DFT results

- Co2NbNiSi5 (#156), [1-100] axis strained uniaxially by +1.5%: LDA density of states within about 0.2 eV of the Fermi level 0.239 states/eV per atom
- Cu6Ge2InY6 (#12): r2SCAN computed band gap 0.00 eV
- GaPd2S3 (#8): PBEsol computed band gap 0.00 eV
- Pb4ZnSeTe4 (I4/mmm): r2SCAN formation energy -0.44 eV per atom
- C7H8S (#4), pressurized to 4 GPa: HSE06+D3 computed band gap 4.50 eV
- CrRh6Ru2 (#12), (001) biaxial strain, ε = +2.4%: HSEsol computed band gap 0.00 eV
- Ga2GeHf6 (#123): r2SCAN reflectance at 589 nm 56.73 %, refractive index at 589 nm 3.976, refractive index at 193 nm 1.441, extinction coefficient at 193 nm 2.261
- CoMnZn2 (#139): PBEsol Poisson's ratio (Hill average) 0.332
- Ba2NbO6Tl (#148), [0001] axis strained uniaxially by +0.8%: LDA computed smallest direct gap 2.430 eV
- Hf2O8SiSn (#35): PBEsol hole mass (harmonic mean over directions) 1.927 m_e
- VRh (Pmma): PET-OMat-S (machine-learned potential) formation energy -0.35 eV per atom
- Cd3Hg2S3Te2 (#119), [001] axis strained uniaxially by +1.2%: r2SCAN volume 29.4 Å³ per atom
- K2GeF6 (P-3m1), +1.2% biaxial strain in the (0001) plane: PBEsol strain normal to the (0001) plane -0.697 %
- GaLaO (#129): HSE06 computed band gap 0.00 eV
- L12 TiPd3 (Pm-3m), -3% biaxial strain in the (111) plane: PBEsol density of states within about 0.2 eV of the Fermi level 0.511 states/eV per atom, mean Fermi velocity 2.264 10⁵ m/s, energy relative to the unstrained cell 39.03 meV/atom, mean in-plane stress, positive in tension -15.33 GPa
- AlAs4B3 (#160): GFN1-xTB (tight binding) density of states within about 0.2 eV of the Fermi level 0.046 states/eV per atom
- Cd3Mg4MnS4Te4 (#8), [010] axis strained uniaxially by +3%: r2SCAN magnetic moment 0.31 μB per atom
- Cd3STe2 (#44): r2SCAN hole mass (harmonic mean over directions) 0.234 m_e
- Hf8NiAu3 (P4/mmm): TM (remark: doubtful: it includes the strain energy of another functional's geometry) formation energy -0.38 eV per atom
- KNa4Br5 (Immm): LAK (remark: doubtful: it includes the strain energy of another functional's geometry) formation energy -1.96 eV per atom
- NiSi (Pmmn): SevenNet-l3i5 (machine-learned potential) (remark: doubtful: it relaxed to a cell whose proportions differ from the given one's by over 8%) volume 11.7 Å³ per atom; vs experiment: NiSi (Pnma): volume = 12.10 Å³/atom (diffraction)
- Co5In2Ni (#160), (10-10) biaxial strain, ε = +2%: HSE06 density of states within about 0.2 eV of the Fermi level 0.241 states/eV per atom, spin polarisation near the Fermi level -13.84 %, largest spin moment on one atom 2.336 μB
- Al4Co2RhRu (#139), (001) biaxial strain, ε∥ = +1.5%, ε⊥ = 0: PBEsol density of states within about 0.2 eV of the Fermi level 0.303 states/eV per atom, energy relative to the unstrained cell 7.987 meV/atom, mean in-plane stress, positive in tension 6.691 GPa
- Co (Fm-3m): PBEsol density of states within about 0.2 eV of the Fermi level 1.127 states/eV per atom, mean Fermi velocity 3.792 10⁵ m/s, spin polarisation near the Fermi level -73.75 %, largest spin moment on one atom 1.701 μB; vs experiment: Co (cubic close-packed (fcc), nanocrystalline, Fm-3m): ordered moment = 1.8 μB (film, 21.6 nm, for Co, 300 K, SQUID magnetometry)